Benchmark for Pb3O2Br2 (Pnma)

Formation energy
- calculated, r2SCAN: -1.251 eV/atom
- calculated, r2SCAN+rVV10: -1.26 eV/atom
- experiment: -738.06 kJ/mol, or -1.0928 eV/atom (formation enthalpy)

Volume
- calculated, r2SCAN: 26.2 Å³/atom
- calculated, r2SCAN+rVV10: 25.12 Å³/atom
- experiment: 25.20 Å³/atom (diffraction)